compound & space group & case & measured & theory & remark & average volume per atom [Å3/atom] \\
\hline
AgCuGeHgS$_4$ & I$\bar{4}$ & -2% [100] uniaxial strain & - & r2SCAN & - & 21 \\
Mg3Au2Zn & Cmmm & -1% uniaxial strain along [010] & - & r2SCAN & - & 17 \\
Cd$_2$CuO$_4$Sn & Imm2 & - & - & r2SCAN+rVV10 & - & 15 \\
CrLiO$_4$Rb & P31c & - & CrLiO4Rb (P63): volume = 16.89 Å³/atom (diffraction) & PET-MAD-S 1.6 (machine-learned potential) & - & 16 \\
CdPb$_4$S$_2$Se$_3$ & R$\bar{3}$m & - & - & r2SCAN+SOC & - & 27 \\
Ir$_2$MnTa & Pmmm & +1.5% equibiaxial strain in (001) & - & PET-OMat-S (machine-learned potential) & not the ground state & 15 \\
C$_6$H$_{16}$Al$_2$Cl$_4$N$_2$ & P$\bar{1}$ & - & - & HSE06+D3 & - & 11 \\
Mg$_2$Pd$_3$Pt & Cmmm & +2.25% equibiaxial strain in (001) & - & HSE12s & - & 16 \\
In2NiAu3Sn3 & P3m1 & - & - & PBEsol & - & 22 \\
Pb$_5$S$_3$Se$_2$SnTe & Cm & - & - & PBEsol & - & 27 \\
As$_2$CdNa$_4$ & R$\bar{3}$m & +2.4% equibiaxial strain in (0001) & - & SevenNet-0 (machine-learned potential) & - & 30 \\
Cs$_2$HgSe$_2$ & C2/m & - & Cs2HgSe2 (Pbam): volume = 39.83 Å³/atom (100 K, diffraction) & SevenNet-l3i5 (machine-learned potential) & doubtful & 46 \\
O$_4$WY & Cmmm & +1.5% equibiaxial strain in (010) & - & LDA & - & 13 \\
Fe$_5$Ni$_6$Pd & Cmmm & - & - & MACE-MPA-0 (machine-learned potential) & - & 12 \\
Ge$_3$Hf$_3$NiPt$_2$ & P3m1 & - & - & HSE06 & - & 18 \\
Ga$_2$GeSiY$_3$ & Cm & - & - & r2SCAN & - & 22 \\
Ge5SnSe4Te2 & Pmm2 & - & - & r2SCAN & - & 26 \\
ordered Zr$_{0.5}$Ti$_{0.5}$O$_2$ & I4$_1$md & under 3 GPa & - & revTPSS & - & 12 \\
FePd$_9$Ti$_2$ & P4/mmm & - & - & EAM (force field) & - & 15 \\
Ti2Fe2Ir2SnAl & P-4m2 & -2% uniaxial strain along [110] & - & MACE-MPA-0 (machine-learned potential) & - & 14 \\
N$_4$NbZr$_4$ & I4/m & - & - & PBEsol & - & 13 \\
RhTiV & P2/c & under 10 GPa & - & PET-MAD-S 1.6 (machine-learned potential) & - & 14 \\
Pb$_2$Pt$_2$Zn & P$\bar{3}$m1 & - & - & TM & - & 21 \\
CdS$_3$Sn$_2$ & I4/mmm & I4mm-type ordering & - & r2SCAN & - & 24 \\
AuAgPd2In & R3m & - & - & OFR2 & - & 17 \\
BiMnRb & P4/nmm & - & - & LDA & - & 29 \\
Cu$_4$Sn$_2$Sr & I4/mcm & - & - & vdW-DF3-opt1 & - & 18 \\
Fe$_6$NiPd$_5$ & Immm & - & - & r2SCAN & - & 13 \\
IrLa$_4$S$_2$Se & P2/m & -2.4% [001] uniaxial strain & - & PET-OMAD-S (machine-learned potential) & - & 26 \\
ordered Cd$_{0.75}$Mg$_{0.125}$Zn$_{0.125}$S$_{0.75}$Se$_{0.25}$ & Fmm2 & +1.2% equibiaxial strain in (010) & - & PET-MAD-S 1.6 (machine-learned potential) & - & 25 \\
Al$_2$As$_5$B$_4$N & Cm & - & - & PBEsol & - & 15 \\
AlBaFO$_4$Sr$_2$ & I4/mcm & -0.8% equibiaxial strain in (110) & - & SevenNet-l3i5 (machine-learned potential) & - & 15 \\